First-principles data

[r2SCAN meta-GGA] monoclinic ordered In0.25Ga2.75BO6 (Pm, No. 6): calculated band gap = 3.50 eV
[r2SCAN meta-GGA] B2 TaRu: spin polarisation of the current, negative for the minority spin = 33 %, lowest plasma frequency of any direction = 6.41 eV, highest plasma frequency of any direction = 6.41 eV, resistivity times mean free path = 6.5 10⁻¹⁶ Ω m², resistivity times mean free path, along the best axis = 6.5 10⁻¹⁶ Ω m², resistivity times mean free path, along the worst axis = 6.5 10⁻¹⁶ Ω m²
[HSE06 hybrid DFT] hexagonal LuI3 (P63/mmc, No. 194): calculated least direct gap = 2.98 eV [measured: LuI3 (R-3): band gap 4.2 eV]
[r2SCAN meta-GGA] hexagonal LuCuSi (P63/mmc, No. 194): width of the hyperbolic range of photon energy = 0.17 eV, chroma C* = 22, lightness L* = 80, redness a* = 1, yellowness b* = 22, least plasma energy over polarisations = 2.57 eV
[r²SCAN with spin-orbit coupling] hexagonal LuHS (P63/mmc, No. 194): spin splitting at the valence edge in r2SCAN = 0.000 meV, Rashba coefficient of the valence edge in r2SCAN = 0.00 eV Å, spin splitting at the conduction edge in r2SCAN = 0.000 meV, Rashba coefficient of the conduction edge in r2SCAN = 0.00 eV Å, valley splitting of the valence edge in r2SCAN = 0.000 meV
[r2SCAN meta-GGA] TiNiSi-type LaPtSn (Pnma): energy of formation = -1.15 eV per atom
[r²SCAN+rVV10] orthorhombic Cs2GeBrCl3 (Imm2, No. 44): calculated band gap = 1.55 eV
[r2SCAN meta-GGA] BiTaO4 (P-1): density = 9.23 g/cm³, energy above competing phases = 9 meV/atom, cohesive energy = 6.02 eV/atom [measured: BiTaO4 (phase not stated): density 9.149 g/cm³ (from XRD lattice parameters)]
[r²SCAN+D4] orthorhombic BiSeBr (Pnma, No. 62): density = 6.71 g/cm³, energy above competing phases = -20 meV/atom [measured: density 6.94 g/cm³ (298 K, X-ray)]
[HSE06 hybrid DFT] rhombohedral AgSiP (R3m, No. 160): electronic permittivity = 10.61, lowest optical vibration at Γ = 84 cm⁻¹, highest vibration at Γ, with the longitudinal shift = 532 cm⁻¹
[r2SCAN meta-GGA] monoclinic SnCl2F2 (P2/c, No. 13): field gradient Vzz at Cl = 26.03 10²¹ V/m², asymmetry η of the gradient at Cl = 0.07, quadrupole resonance frequency of ³⁵Cl = 25.73 MHz, quadrupole coupling of ³⁵Cl = 51.42 MHz
[r²SCAN+rVV10] rhombohedral K4HCl2 (R-3m, No. 166): density = 1.61 g/cm³, energy above competing phases = 39 meV/atom, cohesive energy = 2.59 eV/atom, states at Fermi level = 0.11 per eV per atom
[r²SCAN, from the Fermi surface] Y2Sc3Pt2 (C2/c): mean plasma frequency = 1.90 eV
[r2SCAN meta-GGA] monoclinic Ca5P8 (C2/m, No. 12): calculated band gap = 1.41 eV
[phonons alone in PBEsol, at 300 K] BaSi (Cmcm): mean free path of electrons at 300 K = 8.3 nm
[r2SCAN meta-GGA] hexagonal Sc2PbH2 (P63/mmc, No. 194): highest vibration at Γ, without the longitudinal shift = 1139 cm⁻¹, lowest optical vibration = 43 cm⁻¹, frequency of H in step with its own copies = 1109 cm⁻¹
[r2SCAN meta-GGA] cubic Mg2TlPb (Fm-3m, No. 225): net moment = 0.00 μB per atom
[r2SCAN meta-GGA] orthorhombic YP2O6F (Cmcm, No. 63): density = 3.37 g/cm³, energy above competing phases = 56 meV/atom, cohesive energy = 5.79 eV/atom
[PBE0] triclinic ScSiO2(PO4) (P1, No. 1): net moment = 0.00 μB per atom
[r2SCAN meta-GGA] hexagonal LiSr(CO3)F (P-6, No. 174): largest coupling of a longitudinal thickness vibration = 16.9 %, largest longitudinal piezoelectric stress coefficient = 1.38 C/m²
[r2SCAN meta-GGA] rhombohedral YAgS2 (R-3m, No. 166): electronic permittivity by r2SCAN = 6.78
[r2SCAN meta-GGA] rhombohedral Li2CaCu2As2 (R-3m, No. 166): resistivity at 300 K = 65.3 μΩ cm
[r²SCAN+rVV10] PtRhSe2I2 (P2/m): energy of formation = -0.31 eV per atom
[r2SCAN meta-GGA] KCu2Si2 (I4/mmm): volume = 17.5 Å³ per atom
[r2SCAN meta-GGA] tetragonal LaNbO4 (I41/amd, No. 141): density = 4.96 g/cm³, cohesive energy = 6.95 eV/atom [measured: LaNbO4 (monoclinic, C2/c): density 5.906 g/cm³ (powder, X-ray density, XRD unit cell)]
[r2SCAN meta-GGA] KOCN (R3m): highest vibration at Γ, without the longitudinal shift = 2231 cm⁻¹, strongest Raman line between 120 and 400 cm⁻¹ = 167 cm⁻¹, scattering efficiency of the strongest Raman line between 120 and 400 cm⁻¹ = 26.6 10⁻⁹ per cm and steradian, scattering efficiency of all the Raman lines between 120 and 400 cm⁻¹, longitudinal ones aside = 28.0 10⁻⁹ per cm and steradian, share of the strongest Raman line between 120 and 400 cm⁻¹ in the spectrum's area = 10 %
[an optimally tuned hybrid (PBE-based)] tetragonal CdBeTe2 (I-42d, No. 122): tuned share of exact exchange at short range = 34.9 %, spread of the Wannier function that it's tuned on = 3.55 Å²
[r²SCAN+rVV10] SbS2 (C2/m): calculated band gap = 0.96 eV
[r2SCAN meta-GGA] cubic KTl2ScCl6 (Fm-3m, No. 225): volume = 30.9 Å³ per atom
[r²SCAN+rVV10] orthorhombic Ag2CrO4 (Fddd, No. 70): volume = 13.4 Å³ per atom [measured: Ag2CrO4 (Pnma): volume 13.99 Å³/atom (diffraction)]
[r²SCAN, for the best-conducting or the mean polarisation] Ba2GaGe3 (P-6m2): energy of the lowest plasmon for the best-conducting or the mean polarisation = 11.50 eV
[r²SCAN+rVV10] tetragonal RbBa4Bi3O (I4/mcm, No. 140): net moment = 0.00 μB per atom